- tetragonal caesium perrhenate (#141): DFT (LDA) energy of formation -2.2 eV/atom; vs measured: CsReO4 (Pnma): formation enthalpy = -1104 kJ/mol (evaluated thermochemical data)
- IrRuMnGe (#216): r2SCAN+rVV10 energy of formation -0.4 eV/atom
- Lu₄Te₂SeS (#10): DFT (LDA) (remark: doubtful: it includes the strain energy of another functional's geometry) energy of formation -1.5 eV/atom
- Hf3Se4Te2 (C2/m), sheet, 1 layer: optB88-vdW (remark: doubtful: it includes the strain energy of another functional's geometry) energy of formation -1.2 eV/atom
- PtNiNb₂ (#12): DFT-PBEsol energy of formation -0.4 eV/atom
- La2Pd5Pt3Al6 (Pm): DFT-PBEsol energy of formation -0.9 eV/atom
- Sn₃Ge₃SeS₃Te₂ (#8): SG4 (remark: doubtful: it includes the strain energy of another functional's geometry) energy of formation -0.3 eV/atom
- Y₂SiSe (#141): DFT (LDA) (remark: doubtful: it includes the strain energy of another functional's geometry) energy of formation -1.4 eV/atom